Computed values

Within DFT (r2SCAN), Al₁₂Be₁₂Li₅ [No. 217] is found to have a calculated electronic band gap of 0.00 eV.
SnBe₂SiP₄ [No. 82] was studied in DFT (r2SCAN), where its ΔHf equals -0.35 eV per atom.
B2 PtSc [No. 221] was studied in revTPSS, where its volume per atom equals 17.5 Å³ per atom. In experiments on it, the volume is 17.45 Å³/atom (diffraction).
Within r2SCAN+U, V₄Hf₃O₁₆ [No. 2] (spin-unpolarized) is found to have an incompressibility of 141 GPa.